r2SCAN gives orthorhombic InGa₂N₂As (space group Imm2) (under biaxial strain of -1.5% in the (001) plane) an electronic DOS in a window of about ±0.2 eV centered on the Fermi energy of 0.113 states/eV per atom, a strain energy per atom of 3.476 meV atom⁻¹ and a half-trace of the in-plane stress tensor (compression negative) of -2.293 GPa.
HSE06 gives cubic Hf₃InB (space group Pm-3m) an electronic DOS in a window of about ±0.2 eV centered on the Fermi energy of 0.379 states/eV per atom, a Voigt–Reuss–Hill shear modulus of 100.7 GPa, a polycrystalline Young's modulus (Hill) of 240.8 GPa, a c11 of 304.7 GPa, a c12 of 45.80 GPa and a c44 of 85.00 GPa.
PBEsol gives rhombohedral InGa₃PAs₃ (space group R3m) (ε_[1-100] = +1%, uniaxial) an atomic volume of 23.5 A^3/atom.
PBEsol predicts that tetragonal Nb₂RhNiCu₂Al₂ (space group P-4m2) has a lowest q = 0 optical phonon frequency ν_opt (minus sign if imaginary) of 47.17 cm⁻¹, an ab-plane electron-phonon resistivity at 300 K of 65.58 μΩ·cm, a c-axis ρ_e-ph at 300 K of 64.83 μΩ·cm, an electron-phonon coupling parameter of 0.546 and an electronic mean free path ℓ at 300 K of 3.059 nm.
BLYP gives monoclinic YHOSe (space group P2₁/m) (remark: doubtful: it includes the strain energy of another functional's geometry) a ΔH_f of -2.02 eV/atom.
optB88-vdW predicts that orthorhombic MgCu₂SiS₂Se₂ (space group Fmm2) has a ΔH_f of -0.70 eV/atom.
r2SCAN predicts that rhombohedral NaNbO₂ (space group R3m) has a ΔH_f of -2.49 eV/atom.
r2SCAN gives Mn3Ni (space group Pm-3m) (remark: doubtful) a D_calc of 8.958 g/cm³, an average nearest-neighbor distance ⟨d_NN⟩ of 2.447 Å, a lattice parameter a of 3.460 Å and an average nearest-neighbor distance at the 12-coordinate Ni site of 2.447 Å.
PBEsol predicts that orthorhombic Hf₃BN₂ (space group Immm) (remark: without LO-TO splitting) has a maximum zone-center phonon frequency (no LO-TO splitting) of 668 cm⁻¹.
r2SCAN gives tetragonal Ga₂Se₂Te (space group I4₁md) (under biaxial strain of +3% in the (100) plane) a cell parameter along the c axis of 11.15 Å, a D_calc of 4.609 g/cm³, an average nearest-neighbor distance ⟨d_NN⟩ of 2.474 Å, a d_min(Te–first shell) of 2.562 Å, a distance from Te to its farthest first-shell neighbor of 2.587 Å and a lattice strain Δd/d_0 of the (100) planes of -1.061 %. Measurements on unstrained Ga2Se2Te (I41md) find a = 7.261, c = 10.72 Å (diffraction).
PBEsol gives Cs4H3F (space group I4/mmm) a m_e* of 0.52 m0.
HSE06 predicts that monoclinic Ga₂TaNbO₈ (space group Cm) has a calculated bandgap energy of 5.25 eV.
PET-OMat-S+D3(BJ) (machine-learned potential) predicts that Ga2S2BrI (space group Pmm2) (remark: without LO-TO splitting) has a maximum zone-center phonon frequency (no LO-TO splitting) of 338 cm⁻¹.
r2SCAN+rVV10 gives tetragonal Ag₂Cu₃Zn (space group P4/mmm) an atomic volume of 13.5 A^3/atom.
PBEsol gives trigonal SnHgS₂ (space group P3m1) (ε_[11-20] = +0.5%, uniaxial) (remark: doubtful: it relaxed to a cell whose proportions differ from the given one's by over 8%) a lowest q = 0 optical phonon frequency ν_opt (minus sign if imaginary) of 18.96 cm⁻¹.
PBEsol gives tetragonal GeSi₁₁ (space group P-4m2) a ΔH_f of 0.00 eV/atom.
r2SCAN gives monoclinic NaAuBaSe₂ (space group P2/c) a D_calc of 5.696 g/cm³, an average nearest-neighbor distance ⟨d_NN⟩ of 2.710 Å, a lattice parameter a of 7.402 Å, a unit-cell parameter b of 5.069 Å, a cell parameter along the c axis of 8.258 Å and an angle between the a and c axes of the conventional cell of 104.2 degrees.
PBEsol predicts that ZnTiN2 (space group P3m1) has a calculated bandgap energy of 1.03 eV.
evGW@r2SCAN predicts that Se4I4BrCl3 (space group P1) has a calculated bandgap energy of 2.62 eV.
r2SCAN predicts that orthorhombic Sc₃NiCu₂ (space group Cmmm) (under biaxial strain of -3% in the (001) plane) has an electronic DOS in a window of about ±0.2 eV centered on the Fermi energy of 0.644 states/eV per atom and a half-trace of the in-plane stress tensor (compression negative) of -4.737 GPa.
HSE06+D3(BJ) predicts that ZrS2 (space group R-3m) (at 1 GPa) has an atomic volume of 21.4 A^3/atom.
PET-MAD-S 1.6 (machine-learned potential) predicts that orthorhombic RhAsTe (space group Pca2₁) has a lowest q = 0 optical phonon frequency ν_opt (minus sign if imaginary) of 103.4 cm⁻¹, a mean κ_lat (T = 300 K) of 17.71 W/(m·K) and an isotropic average of the lattice thermal conductivity tensor at 300 K in the absence of isotopic disorder of 18.37 W/(m·K).
HSE06 predicts that Mg2HfO4 (space group Imma) has a calculated minimum direct band gap of 6.002 eV.
LDA predicts that IrAgCu2 (space group P4/mmm) (at 10 GPa) has an atomic volume of 12.5 A^3/atom.